Computed values

Crystal & Space group & Case & Theory & Result & observed \\
\hline
manganese titanate-I & - & - & r2SCAN & Neel temperature 73 K; mean field temperature 142 K; Curie Weiss temperature -190 K; magnon bandwidth 14 meV; fastest magnon speed 5.1 km/s; slowest magnon speed 2.3 km/s & Néel temperature 60 K (approximate value), Curie-Weiss temperature -220 K (ilmenite, dc susceptibility), highest magnon energy 10.7 meV (at 2 K, by inelastic neutron scattering) \\
ZrCo & Cmcm & - & r2SCAN & Curie Weiss temperature 1.2 K; magnon bandwidth 681 meV; fastest magnon speed 140 km/s & - \\
Na2Au2ThTe4 & C2/m & Mössbauer signal from 197Au nuclei & r²SCAN+rVV10 & quadrupole splitting (Au) 1.90 mm/s; field gradient Vzz (Au) 17.8 ×10²¹ V/m²; field gradient's asymmetry (Au) 0.21 & - \\
Ba3Al2P4 & Pnma & - & HSE06 + spin-orbit coupling & undoped Seebeck coefficient (b, 900 K) -356 μV/K & - \\